Computed values

Compound & Space group & System & Functional & Remark & Result & experiment \\
\hline
K₃VO₄ & I-42m & biaxially strained by -1% in the (001) plane & PBEsol & - & lowest zone-center optical phonon frequency (negative if imaginary) 66.02 cm-1; direction-averaged optical dielectric constant 2.624; long-wavelength refractive index n∞ averaged over polarisation directions 1.620; birefringence (ne − no) 0.004 & - \\
Hf₃ZrZn₂N₂ & Cm & - & BEEF-vdW & doubtful: it includes the strain energy of another functional's geometry & excess enthalpy over a mechanical mixture of R-3m Hf₂ZnN and R-3m Zr₂ZnN -0.855 meV per atom & - \\
Ru2IrNi2Al5 & P4mm & - & PBEsol+DMFT & - & max. long-lived d moment (PM state) 0.081 μ_B; max. instantaneous d moment 1.366 μ_B; effective mass enhancement 1.139 & - \\
LaAuSe2 & Pnnm & - & HSE06 & without LO-TO splitting & highest Γ-point phonon frequency 229 cm-1 & - \\
Sr₂ZnI₆ & C2/m & - & rVV10 & - & electron effective mass m* 0.46 m_e & - \\
Ca₂AuAl₇ & P-4m2 & - & MACE-MPA-0 (machine-learned potential) & - & E_form -0.31 eV atom⁻¹ & - \\
Na₂SrBr₄ & C2/m & - & HSE06+BSE & - & index of refraction n at a wavelength of 589 nm accounting for electron-hole attraction 1.856 & - \\
SnCl₂ & C2/m & - & DD-RSH-CAM & - & calculated band gap 3.33 eV & SnCl2 (Pnma): band gap = 3.9 eV (300 K, diffuse reflectance) \\
Ag₂HgGeS₃Te & Cm & - & revTPSS & doubtful: the gap is so narrow that the bands may be crossed or inverted & calculated band gap 0.04 eV & - \\
H4GeNCl3 & R3 & at 0.5 GPa & r2SCAN+D3(BJ) & - & calculated band gap 2.57 eV & - \\
NaTaN₂ & I-42d & - & PBEsol & - & static k value 10.7 & - \\
TaNbP₂ & Pmm2 & biaxially strained by -0.75% in the (010) plane & r2SCAN & without LO-TO splitting & highest Γ-point phonon frequency 407 cm-1 & - \\
YHTe₂ & P2₁/m & - & GLLB-SC & - & directionally averaged hole effective mass (harmonic mean) 0.387 m_e & - \\
CsRb₂KH₄ & Cmmm & - & AFQMC & - & atomisation energy per atom 1.818 eV atom⁻¹ & - \\
TaRhAu2 & P4/mmm & on the lattice of TaRhNi2 & HSE06 & - & calculated band gap 0.00 eV & - \\
Zr₃Sb & Pm-3m & - & PET-OMat-S (machine-learned potential) & - & E_form -0.41 eV atom⁻¹ & - \\
Na3LuF6 & R3 & - & PET-MAD-S 1.6+D3(BJ) (machine-learned potential) & - & V/N 13.8 Å³ per atom & - \\
ZrTaZn & Imma & - & r2SCAN+SOC & - & D(E) averaged from about 0.2 eV below to about 0.2 eV above EF 0.888 states/eV per atom & - \\
In₆P₄AsSb & P3m1 & - & HSE06 & - & V/N 27.5 Å³ per atom & - \\
Mg₂AgZn₂Hg & C2/m & - & WC & - & D(E) averaged from about 0.2 eV below to about 0.2 eV above EF 0.266 states/eV per atom & - \\
Tl₂SeSO₅ & P1 & - & evGW0@r2SCAN & - & calculated band gap 5.15 eV & - \\
Ir₄Ga₄AlB & C2/m & - & r2SCAN & - & ρ 12.40 g/cm3; mean nearest-neighbor separation 2.308 angstrom; a 6.550 angstrom; length of lattice vector b 7.360 angstrom; c-axis length 6.567 angstrom; β angle of the conventional unit cell 113.3 degrees & - \\
InSn₂ & Fmmm & - & PBEsol & - & V/N 26.1 Å³ per atom & - \\
Ga₄AlAs₂Bi₃ & Imm2 & fixed Ga₄AlAs₂Sb₃ cell & TASK & - & D(E) averaged from about 0.2 eV below to about 0.2 eV above EF 0.007 states/eV per atom & - \\